First-principles data

Q: What does DFT (LDA) give for Zr$_{3}$Sc (P6$_{3}$/mmc, No. 194)?
A: The bulk elastic modulus is 94 GPa.

Q: What does r²SCAN+rVV10 give for a (02-21)-oriented WTaLiO$_{6}$ surface (R3, No. 146)?
A: The surface energy is 1.25 J/m2.

Task: estimate the r²SCAN+rVV10 result for Tl$_{3}$AsSe$_{4}$ (Pnma, No. 62).
Answer: average volume per atom 29.7 Å³ per atom

Q: What does DFT-HSE06 give for CaO$_{3}$ (Aea2, No. 41)?
A: The magnetic moment is 0.00 μB/atom.

Task: estimate the DFT-r2SCAN result for a (011)-oriented CuLuSrSe$_{3}$ surface (Cmcm, No. 63).
Answer: surface energy 0.50 J/m2

Task: estimate the DFT-r2SCAN result for Bi$_{2}$GeTe$_{4}$ (R-3m, No. 166) (elements: metals).
Answer: energy cost of the most favourable interchange of two atoms of different species 0.10 eV

Task: estimate the DFT-r2SCAN result for a (0001)-oriented DyNd$_{3}$ surface (P6$_{3}$/mmc, No. 194) (remark: on (0001), next to Dy and Nd).
Answer: r2SCAN energy of H$_{2}$ fragments coadsorbed on neighboring sites -1.91 eV

Q: What does G0W0 from r²SCAN give for 2H-WS2 (P63/mmc) (start: r²SCAN)?
A: The minimum direct band gap E$_{g}$ (G0W0 on r2SCAN) is 2.26 eV and the G₀W₀/r²SCAN gap difference E$_{g}$(direct) − E$_{g}$(fundamental) is 0.70 eV.
Measurements on it find a smallest direct gap of 2.0 eV (300 K, A exciton transition energy, exciton binding not added).

Q: What does DFT-r2SCAN give for Al$_{5}$Co$_{6}$Fe (Cmmm, No. 65)?
A: The magnetic moment is 0.00 μB/atom.

Task: estimate the DFT-r2SCAN result for β-MoMgO$_{4}$.
Answer: density ρ 3.82 g/cc, signed distance to the hull of all other phases (positive above) -45 meV per atom and cohesive energy of the solid 5.60 eV per atom

Task: estimate the r²SCAN+rVV10 result for V$_{3}$NbC$_{2}$ (Imma, No. 74).
Answer: average volume per atom 11.8 Å³ per atom

Q: What does DFT-r2SCAN give for Pt$_{5}$B$_{2}$ (C2/c, No. 15) (remark: with spin-orbit coupling)?
A: The signed distance to the hull of all other phases (positive above) is 41 meV per atom.

Task: estimate the DFT-r2SCAN result for HfTaN (P4/nmm).
Answer: E$_{f}$ -1.23 eV per atom

Q: What does DFT-r2SCAN give for Cd$_{3}$Ba$_{4}$Li$_{2}$As$_{6}$ (Cmcm, No. 63)?
A: The bulk elastic modulus is 45 GPa.

Q: What does DFT-r2SCAN give for La6Au2C (P21/c)?
A: The average volume per atom is 30.2 Å³ per atom.

Task: estimate the r²SCAN+rVV10 result for AsS2 (C2/m).
Answer: density ρ 3.58 g/cc, signed distance to the hull of all other phases (positive above) 59 meV per atom and cohesive energy of the solid 3.16 eV per atom

Q: What does DFT-r2SCAN give for Al$_{5}$Sr (P6/mmm, No. 191)?
A: The magnetic moment is 0.00 μB/atom.

Task: estimate the DFT-r2SCAN result for PbCu3O6 (C2/m).
Answer: calculated band gap 0.00 eV

Task: estimate the RPA on RPBE's orbitals, for r²SCAN's lowest face result for Sc$_{3}$Te$_{2}$Se$_{2}$ (C2/m, No. 12).
Answer: γ$_{RPA}$ 0.45 J/m2

Q: What does r²SCAN+rVV10 give for Ho$_{4}$Te$_{3}$S$_{4}$ (C2/m, No. 12)?
A: The equilibrium crystal shape (ECS) elongation is 1.16, the flatness of the minimum-surface-energy crystal shape is 1.239, the relative area of the most exposed facet family in the Wulff construction is 46 %, the average surface energy of the equilibrium crystal shape is 0.63 J/m2, the formation energy at a particle size of 5 nm is -1.847 eV per atom and the sphericity (Wulff construction) is 0.87.

Q: What does DFT-r2SCAN give for Ni$_{47}$Ge$_{16}$Si (I4/mmm, No. 139)?
A: The density ρ is 9.27 g/cc, the signed distance to the hull of all other phases (positive above) is 16 meV per atom, the cohesive energy of the solid is 4.71 eV per atom and the electronic density of states at the Fermi level N(E$_{F}$) is 0.30 per eV per atom.

Task: estimate the DFT-r2SCAN result for a (10-1)-oriented K$_{3}$As$_{2}$Te$_{4}$ surface (P2$_{1}$/c, No. 14).
Answer: surface energy 0.18 J/m2

Task: estimate the DFT-r2SCAN result for C40 NbSi$_{2}$.
Answer: bulk elastic modulus 184 GPa
As measured, NbSi2 (P6422) has a bulk modulus of 191.5 GPa (single crystal, resonant ultrasound spectroscopy).

Task: estimate the DFT-r2SCAN result for a neutral Pt vacancy in RuPt7 (Fm-3m) (Pt-rich).
Answer: energy of formation 0.50 eV

Task: estimate the DFT-r2SCAN result for Sn$_{4}$Cu$_{4}$Ca$_{3}$ (Immm, No. 71).
Answer: density ρ 5.99 g/cc, signed distance to the hull of all other phases (positive above) 39 meV per atom, cohesive energy of the solid 3.56 eV per atom and electronic density of states at the Fermi level N(E$_{F}$) 0.46 per eV per atom

Q: What does DFT-r2SCAN give for double perovskite TaLa$_{2}$NaO$_{6}$?
A: The average volume per atom is 13.9 Å³ per atom.

Q: What does r²SCAN0 give for Sn$_{8}$Ge$_{7}$MoF$_{48}$ (Fmmm, No. 69)?
A: The calculated band gap is 3.77 eV.

Q: What does DFT-r2SCAN give for Pd13Ga5 (C2/m)?
A: The E$_{f}$ is -0.56 eV per atom.

Task: estimate the DFT-HSE06 result for In8BiAs7 (F-43m).
Answer: calculated band gap 0.00 eV

Q: What does r²SCAN+rVV10 give for the (0001) surface of MgZrO3 (R-3)?
A: The surface energy is 1.25 J/m2.

Task: estimate the r²SCAN+rVV10 result for SnSiTe3 (P-31m).
Answer: bulk elastic modulus 26 GPa

Task: estimate the HSE06 with spin-orbit coupling where it matters, averaged at 300 K, over all directions result for CuCdAlTe3 (Cm).
Answer: average effective mass of holes with the HSE06 hybrid functional 0.38 m_0